## Bi3SbS3Te3 [R3m], uniaxially strained by +1% along [1-100]
PBE+D3(BJ) results
hole conductivity effective mass (directional harmonic mean): 0.260 m0
strain energy E_s: 0.490 meV/atom
σ_uniaxial (tensile > 0): 0.560 GPa

## rhombohedral Bi2Se3 [R-3m]
PBE+D3(BJ) results
average volume per atom: 28 A^3/atom
measured: volume = 28.38 Å³/atom (diffraction)

## Ga2BiLaO6 [I-42m]
r²SCAN+rVV10 results
computed smallest valence-to-conduction band gap at the same k-point: 3.054 eV

## PdTe2, isolated sheet
r²SCAN results
average in-plane Young's modulus of the sheet: 38.54 N/m